Simulation summary

1. orthorhombic ordered W0.75Mo0.25C in Imm2: PBEsol density of states within about 0.2 eV of the Fermi level 0.163 states/eV per atom, shear modulus (Hill average) 287.2 GPa, Young's modulus (Hill average) 695.1 GPa, Poisson's ratio (Hill average) 0.210, longitudinal speed of sound in a polycrystal 7.457 km/s, transverse speed of sound in a polycrystal 4.517 km/s
2. tetragonal Ni3 Ru1 Si4 Y2 in P-4m2, substitutional Mn impurity at the Ni site (Mn_Ni) (4-fold site), 1 out of 12: r2SCAN+rVV10 density of states within about 0.4 eV of the Fermi level 0.384 states/eV per atom, spin polarisation near the Fermi level -4.72 %, net spin moment of the cell 2.577 μB, largest spin moment on one atom 3.004 μB
3. Ruddlesden-Popper Sr2TiO4, substitutional Y impurity at the Sr site (Y_Sr), 1 out of 10: HSE06 (remark: doubtful: the k-mesh, or the interpolation on it, may be too coarse) theoretical widest gap near the Fermi level 3.291 eV, net spin moment of the cell 0.497 μB, largest spin moment on one atom 0.126 μB; vs experiment: undoped Sr2TiO4 (I4/mmm): band gap = 3.25 eV (powder, photoelectrochemical photocurrent spectrum)
4. hexagonal Au6 Ga4 Sr1 in P-6m2, substitutional In impurity at the Ga site (In_Ga) (9-fold site), 1 out of 12: TM (remark: doubtful: it includes the strain energy of another functional's geometry) substitution energy 0.26 eV
5. tetragonal Ag1 Cu7 (110) surface in P4/mmm, film thickness 3.7 Å: r²SCAN mean distance to the nearest neighbour 2.452 Å, distance between the film's outermost nuclei 2.136 Å, shortest distance between two atoms 2.409 Å
6. orthorhombic Fe1 Ge1 Nb1 (010) surface in Pnma, film thickness 3.8 Å: PBEsol surface energy 2.24 J/m²
7. cubic Ca3 Ga1 O1 in Pm-3m, substitutional Ge impurity at the Ga site (Ge_Ga), 1 out of 8: r²SCAN (remark: doubtful) substitution energy -0.91 eV
8. cubic Be4 Fe1 Si1 in F-43m: PET-OMat-S (machine-learned potential) formation energy -0.25 eV per atom
9. orthorhombic Ag3 Cu2 Rh4 in Immm: r2SCAN+rVV10 theoretical band gap 0.00 eV
10. tetragonal Ca1 La4 Te5 (001) surface in I4/mmm, film thickness 16.0 Å: HSE06 density of states within about 0.2 eV of the Fermi level 0.368 states/eV per atom
11. hexagonal Au1 Ca3 Ge2 Sn3 (10-10) surface in P-62m, film thickness 6.5 Å: r²SCAN mean distance to the nearest neighbour 2.887 Å, distance between the film's outermost nuclei 5.014 Å, shortest distance between two atoms 2.735 Å
12. trigonal Co1 Pd1 in P3m1: vdW-DF-C09 density of states within about 0.4 eV of the Fermi level 1.102 states/eV per atom, spin polarisation near the Fermi level -51.28 %, largest spin moment on one atom 1.820 μB; vs experiment: Co1 Pd1 (phase not stated): ordered moment = 2 μB (for Co, neutron diffraction)
13. rhombohedral H2 S2 Se1 Th2 in R-3m, ultrathin sheet, 2-layer: r2SCAN+D3(BJ) electron affinity 4.41 eV
14. rhombohedral C1 Ga1 Ti2 (11-20) surface in R-3m, film thickness 9.1 Å: LDA work function 3.61 eV
15. tetragonal B2 Ba1 Rh2 in I4/mmm: optB88-vdW density of states within about 0.4 eV of the Fermi level 0.275 states/eV per atom
16. Ti3AlC in R-3m, Cr substituting for Al, 1 in 7: PBEsol density of states within about 0.4 eV of the Fermi level 0.635 states/eV per atom
17. rhombohedral Hf2 N2 Zr1 (11-20) surface in R3m, film thickness 9.6 Å: HSE06 theoretical band gap 0.00 eV
18. CaMgAsO4F in C2/c, Bi substituting for Ca, 1 in 4: r²SCAN net spin moment of the cell 1 μB, largest spin moment on one atom 0.270 μB
19. orthorhombic Au1 Ga1 (110) surface in Pnma, film thickness 7.8 Å: HSE06 work function 4.33 eV
20. orthorhombic Co2 Fe1 Sb2 Sc1 (010) surface in Pmn21, film thickness 8.2 Å: MACE-MPA-0 (machine-learned potential) surface energy 1.07 J/m²
21. monoclinic C2 O6 Rb1 Sm1 in C2/c: HSE06 largest spin moment on one atom 4.907 μB
22. NbMo3S7Se in Cm, neutral S vacancy (site 2 of 7), 24-atom cell: HSE06+D3(BJ) density of states within about 0.4 eV of the Fermi level 0.221 states/eV per atom
23. Ti4NiCu in P4/mmm: PBEsol density of states within about 0.4 eV of the Fermi level 0.766 states/eV per atom, shear modulus (Hill average) 62.97 GPa, Young's modulus (Hill average) 165.1 GPa, elastic constant C11 238.2 GPa, elastic constant C12 80.08 GPa, elastic constant C13 124.6 GPa
24. hexagonal Hf6 In2 Ru1 in P-62m: BEEF-vdW density of states within about 0.4 eV of the Fermi level 1.042 states/eV per atom
25. Cu1 O6 Rh1 Sr2, slab cut parallel to the (100) plane, thickness of about 10 Å, with substitution of the outermost O by N: PBEsol work function 5.04 eV
26. ζ-V4C3: r²SCAN lattice constant a 2.908 Å, lattice constant c 27.86 Å, density 5.855 g/cm³, mean distance to the nearest neighbour 2.028 Å, shortest distance between two atoms 1.990 Å; vs experiment: a = 2.917, c = 27.83 Å (ζ, single crystal, hexagonal cell, carbon-deficient)
27. Ca2H3Br in P-3m1: HSE06 lattice constant a 3.903 Å, lattice constant c 6.877 Å; vs experiment: a = 3.914, c = 6.97 Å (cell quoted from ICSD entry 420928)
28. InSbSe3, neutral Se vacancy (next to 1 In and 2 Sb) in a sheet, 20-atom cell: HSE06 (remark: doubtful) theoretical widest gap near the Fermi level 0.420 eV
29. orthorhombic Nb2 Si6 Ta1 in C222: OFR2 formation energy -0.50 eV per atom
30. tetragonal Li4 Np1 O5 in I4/m: PBEsol magnetic moment 0.10 μB per atom
31. trigonal Mn2 O6 Zn1 (11-20) surface in P-31m, film thickness 9.6 Å: PET-OMat-S (machine-learned potential) surface energy 1.03 J/m²
32. Ce1 Cu2 Li1 P2, slab cut parallel to the (11-20) plane, thickness of about 8 Å, with substitution of the outermost Ce by Lu: HSE06 (remark: doubtful) theoretical band gap 0.53 eV